Calculated properties

Q: What does PET-OMAD-S+D3(BJ) (machine-learned potential) give for PtS4Sn (#156) (remark: doubtful: it relaxed to a cell whose proportions differ from the given one's by over 8%)?
A: The arithmetic mean of the Voigt and Reuss shear moduli is 31.22 GPa, the Young's modulus (Voigt–Reuss–Hill average) is 79.93 GPa, the elastic constant C11 is 155.3 GPa, the elastic constant C12 is 58.49 GPa, the elastic constant C13 is 31.95 GPa and the elastic constant C33 is 60.71 GPa.

Q: What does HSE06 give for In3Ru (#136)?
A: The cell length a is 7.007 angstrom, the lattice constant c is 7.267 angstrom, the mass density is 8.294 g/cm3, the ⟨dNN⟩ is 2.664 angstrom, the shortest Ru nearest-neighbour distance is 2.649 angstrom and the distance from Ru to its farthest first-shell neighbor is 3.079 angstrom.
In the lab, it shows a = 6.995, c = 7.236 Å (powder X-ray diffraction).

Q: What does BEEF-vdW give for AsB6P5 (#8) (+2.25% [001]/[010] shear strain)?
A: The harmonic average of the effective mass of holes over crystal directions is 0.281 mₑ.

Q: What does AM05 give for AgCu (#123) (+1% uniaxial strain parallel to [100]) (remark: doubtful)?
A: The mean carrier speed at the Fermi energy is 11.73 10⁵ m/s.